DFT results

Crystal  Symmetry  System  Functional  Volume [Å³/atom]  expt.
Ta2CrN3  P-62m, No. 189  -  MACE-MPA-0 (machine-learned potential)  10.7  -
rock-salt hafnium nitride  -  -  GGA-PBEsol  11.4  volume = 11.53 Å³/atom (diffraction)
HfMo3N4  P-3m1, No. 164  under biaxial strain of -4.5% in the (0001) plane  SevenNet-0 (machine-learned potential)  9.9  -
δ-titanium nitride  -  -0.75% strain applied along the [111] axis  rev-vdW-DF2  9.5  unstrained TiN (Fm-3m): volume = 9.51 Å³/atom (diffraction)
MgGeN2 (magnesium germanium nitride)  P3m1, No. 156  -1.5% strain applied along the [0001] axis  LDA  11.6  -
ScCo2  Fd-3m, No. 227  -  SevenNet-l3i5 (machine-learned potential)  13.6  volume = 13.63 Å³/atom (diffraction)
ordered Sn0.25Ge0.75Te  Cm, No. 8  -  PET-OMat-S (machine-learned potential)  29.7  -
K2Se3 (potassium triselenide)  Pnma, No. 62  -  PET-OMAD-S (machine-learned potential)  29.0  K2Se3 (Cmc21): volume = 30.89 Å³/atom (diffraction)